At the r2SCAN level, lithium phosphate in Pmn21 (on the lattice of Li3VO4) (remark: without LO-TO splitting) shows a top optical phonon of 1027 cm⁻¹. Experimentally, unstrained Li3PO4 (Pmn21) has a highest zone-centre phonon of 1093 cm⁻¹ (powder, infrared absorption).
According to PBE+D3(BJ), monoclinic InSe in C2/m (+2.4% biaxial strain in the (001) plane) (remark: without LO-TO splitting) has a top optical phonon of 201 cm⁻¹. In the lab, unstrained InSe (gamma (layered), R3m) shows a highest zone-centre phonon of 227 cm⁻¹ (Raman).